First-principles data

In the lab, BaSnS2 (P21/c) shows a band gap of 2.4 eV (monoclinic). With HSE06 hybrid DFT, we obtain for monoclinic BaSnS2 in P21/c, monoclinic a calculated bandgap energy of 2.2 eV. Experimentally, BaSe (Fm-3m) has a band gap of 3.6 eV. Calculations on NaCl-type BaSe with HSE06 hybrid DFT yield a calculated bandgap energy of 2.8 eV.